DFT results

According to HSE, Ti3Sn2O10 (Cmm2) has a theoretical minimum direct energy gap of 3.40 eV, a bandgap calculated with spin–orbit coupling (SOC) of 3.41 eV and a theoretical Eg^dir (with SOC) of 3.41 eV. According to r²SCAN+U, Pb2CoPuO6 (C2/m) has a theoretical minimum direct energy gap of 0.88 eV and a bandgap calculated with spin–orbit coupling (SOC) of 0.75 eV. At the HSE level, Lu3B5O12 (Pmna) shows a theoretical minimum direct energy gap of 7.24 eV and a bandgap calculated with spin–orbit coupling (SOC) of 7.14 eV. At the HSE level, ZnCoF5 (P21/c) shows a theoretical minimum direct energy gap of 4.17 eV. At the r²SCAN+rVV10 level, Rb2Tl3InCl6 (C2/m) shows a theoretical minimum direct energy gap of 2.70 eV and a bandgap calculated with spin–orbit coupling (SOC) of 2.53 eV. At the HSE level, In2GeS4 (Pnma) shows a theoretical minimum direct energy gap of 1.29 eV and a bandgap calculated with spin–orbit coupling (SOC) of 1.29 eV. At the HSE level, Fr3WH7 (Fmm2) shows a theoretical minimum direct energy gap of 2.45 eV. According to r²SCAN, dicalcium uranate (Ca2UO5) (P21/c) has a theoretical minimum direct energy gap of 2.42 eV and a bandgap calculated with spin–orbit coupling (SOC) of 2.12 eV. At the HSE level, Ba3Fe2ZrO8 (P-3m1) shows a theoretical minimum direct energy gap of 4.22 eV. At the HSE level, TlNdS2 (R-3m) (remark: 4f levels left out) shows a theoretical minimum direct energy gap of 3.00 eV, a bandgap calculated with spin–orbit coupling (SOC) of 2.15 eV and a theoretical Eg^dir (with SOC) of 2.98 eV. According to HSE, RbTlPuCl6 (P-31c) has a theoretical minimum direct energy gap of 2.27 eV. At the HSE level, Cs2KU2O7 (Cmcm) shows a theoretical minimum direct energy gap of 2.86 eV. According to HSE, SiH2Se (Pnna) has a theoretical minimum direct energy gap of 3.95 eV and a bandgap calculated with spin–orbit coupling (SOC) of 3.94 eV. According to HSE, CrH16C8O2Br2 (P-1) has a theoretical minimum direct energy gap of 3.47 eV. At the HSE level, CaPd2F8 (C2/m) shows a theoretical minimum direct energy gap of 3.26 eV. According to HSE, BaCu4VO(PO4)4 (P4212) has a theoretical minimum direct energy gap of 3.36 eV. According to HSE, CoRuIr2O8 (Cmmm) has a theoretical minimum direct energy gap of 0.54 eV. According to HSE, HgThF6 (Fm-3m) has a theoretical minimum direct energy gap of 6.21 eV, a bandgap calculated with spin–orbit coupling (SOC) of 5.39 eV and a theoretical Eg^dir (with SOC) of 6.03 eV. At the HSE level, BaMn(SeO4)2 (R-3) shows a theoretical minimum direct energy gap of 4.17 eV. According to HSE, Li5NiOF5 (P4/mmm) has a theoretical minimum direct energy gap of 4.67 eV. Experiment gives Ga2O3 (C2/m) a band gap of 4.9 eV (bulk). Experiment gives Ga2O3 (β, monoclinic, C2/m) a smallest direct gap of 4.76 eV. At the HSE level, Ga2O3 (R3m) shows a theoretical minimum direct energy gap of 3.78 eV and a bandgap calculated with spin–orbit coupling (SOC) of 3.78 eV. At the HSE level, C10H16O10Zn (P-1) shows a theoretical minimum direct energy gap of 4.25 eV and a bandgap calculated with spin–orbit coupling (SOC) of 4.18 eV. According to r²SCAN, K3BiHg2O6 (C2/m) has a theoretical minimum direct energy gap of 1.78 eV and a bandgap calculated with spin–orbit coupling (SOC) of 1.47 eV. At the HSE level, Al2Si2O5(OH)4 (Cc) shows a theoretical minimum direct energy gap of 7.16 eV and a bandgap calculated with spin–orbit coupling (SOC) of 7.07 eV. According to HSE, AgIrVO6 (P-31c) has a theoretical minimum direct energy gap of 0.50 eV. According to r²SCAN+rVV10, Li2S2O6·2H2O (Pnma) has a theoretical minimum direct energy gap of 6.31 eV. According to HSE, BaNd2ZnS5 (I4/mcm) (remark: 4f levels left out) has a theoretical minimum direct energy gap of 2.07 eV. At the HSE level, thallium(III) oxide fluoride (TlOF) (Pnma) shows a theoretical minimum direct energy gap of 2.02 eV, a bandgap calculated with spin–orbit coupling (SOC) of 1.65 eV and a theoretical Eg^dir (with SOC) of 2.03 eV. Experimentally, MgCr2O4 (Fd-3m) has an optical gap of 1.95 eV (nanostructure, diffuse reflectance) and a band gap of 2.98 eV (nanostructure). According to GW (G0W0@r²SCAN), MgCr2O4 (Fd-3m) has a theoretical minimum direct energy gap of 4.24 eV, a bandgap calculated with spin–orbit coupling (SOC) of 4.24 eV, a quasiparticle renormalization factor Z at the VBM of 0.72 and a spectral weight of the quasiparticle peak at the CBM of 0.73. According to HSE, C24H16Cl2Cu2N2O2 (P-1) has a theoretical minimum direct energy gap of 2.23 eV and a bandgap calculated with spin–orbit coupling (SOC) of 1.95 eV. At the HSE level, Cs2Mn3Br8 (C2/m) shows a theoretical minimum direct energy gap of 4.42 eV. At the HSE level, GdYbV2O8 (I-4m2) shows a theoretical minimum direct energy gap of 4.51 eV.